Calculated properties

rhombohedral CoAl2Se4 (space group R-3m)
functional: r²SCAN+rVV10
G: 20.8 GPa
Young's modulus E: 52.7 GPa
transverse contraction ratio: 0.27
crystal density: 4.45 g/cm3
bulk modulus B: 34.9 GPa
universal elastic anisotropy index: 2.0

orthorhombic YSbTe (space group Pnma)
functional: r²SCAN+rVV10
G: 41.2 GPa
Young's modulus E: 102 GPa
transverse contraction ratio: 0.24
crystal density: 6.66 g/cm3
bulk modulus B: 64.7 GPa
universal elastic anisotropy index: 0.32

cubic MoFe4Rh (space group F-43m)
functional: r²SCAN
G: 77.7 GPa
Young's modulus E: 205 GPa
transverse contraction ratio: 0.32
crystal density: 9.27 g/cm3
bulk modulus B: 192 GPa
universal elastic anisotropy index: 1.1

monoclinic Ba2As2Se5 (space group P21)
functional: r²SCAN+rVV10
G: 16.2 GPa
Young's modulus E: 41.0 GPa
transverse contraction ratio: 0.27
crystal density: 5.19 g/cm3
bulk modulus B: 29.7 GPa
universal elastic anisotropy index: 0.51

monoclinic NiPS3 (space group C2/m)
functional: r²SCAN+rVV10
G: 25.7 GPa
Young's modulus E: 63.7 GPa
transverse contraction ratio: 0.24
crystal density: 3.33 g/cm3
bulk modulus B: 30.0 GPa
universal elastic anisotropy index: 6.3

tetragonal Y5SnTe4 (space group I4/m)
functional: r²SCAN+rVV10
G: 34.2 GPa
Young's modulus E: 87.4 GPa
transverse contraction ratio: 0.28
crystal density: 6.10 g/cm3
bulk modulus B: 65.1 GPa
universal elastic anisotropy index: 2.3

tetragonal Y3ScAg2 (space group P4/mmm)
functional: r²SCAN
G: 31.4 GPa
Young's modulus E: 80.2 GPa
transverse contraction ratio: 0.28
crystal density: 5.64 g/cm3
bulk modulus B: 60.3 GPa
universal elastic anisotropy index: 0.14

hexagonal MgNi3Rh3P4 (space group P-6m2)
functional: r²SCAN
G: 64.0 GPa
Young's modulus E: 174 GPa
transverse contraction ratio: 0.36
crystal density: 7.49 g/cm3
bulk modulus B: 202 GPa
universal elastic anisotropy index: 0.11

Y2ScSbO7 (space group Imma)
functional: r²SCAN
G: 103 GPa
Young's modulus E: 259 GPa
transverse contraction ratio: 0.26
crystal density: 5.47 g/cm3
bulk modulus B: 179 GPa
universal elastic anisotropy index: 0.03

tetragonal Zr4SiAs (space group P4/mcc)
functional: r²SCAN
G: 95.4 GPa
Young's modulus E: 231 GPa
transverse contraction ratio: 0.21
crystal density: 6.61 g/cm3
bulk modulus B: 132 GPa
universal elastic anisotropy index: 0.09

monoclinic WPd6Pt2 (space group C2/m)
functional: r²SCAN
G: 82.0 GPa
Young's modulus E: 219 GPa
transverse contraction ratio: 0.34
crystal density: 15 g/cm3
bulk modulus B: 222 GPa
universal elastic anisotropy index: 0.65

GaCrF6 (space group R-3)
functional: r²SCAN+U
G: 48.2 GPa
Young's modulus E: 105 GPa
transverse contraction ratio: 0.09
crystal density: 4.21 g/cm3
bulk modulus B: 36.6 GPa
universal elastic anisotropy index: 2.8

rhombohedral Zn2CoF6 (space group R3)
functional: r²SCAN+U
G: 28.2 GPa
Young's modulus E: 74.3 GPa
transverse contraction ratio: 0.32
crystal density: 4.53 g/cm3
bulk modulus B: 67.9 GPa
universal elastic anisotropy index: 0.13

Ba2ZnTeO6 (space group Fm-3m)
functional: r²SCAN
G: 60.0 GPa
Young's modulus E: 156 GPa
transverse contraction ratio: 0.30
crystal density: 6.92 g/cm3
bulk modulus B: 133 GPa
universal elastic anisotropy index: 1.7
measured: Ba2ZnTeO6 (12-layer polytype, R-3m): bulk modulus = 108 GPa (powder, synchrotron X-ray diffraction in a diamond anvil cell with neon)

tetragonal SrCa2SbN (space group P4/mmm)
functional: r²SCAN
G: 48.6 GPa
Young's modulus E: 114 GPa
transverse contraction ratio: 0.17
crystal density: 4.11 g/cm3
bulk modulus B: 57.7 GPa
universal elastic anisotropy index: 0.09

tetragonal LaNi9Si2 (space group I41/amd)
functional: r²SCAN
G: 80.7 GPa
Young's modulus E: 210 GPa
transverse contraction ratio: 0.30
crystal density: 8.13 g/cm3
bulk modulus B: 179 GPa
universal elastic anisotropy index: 0.01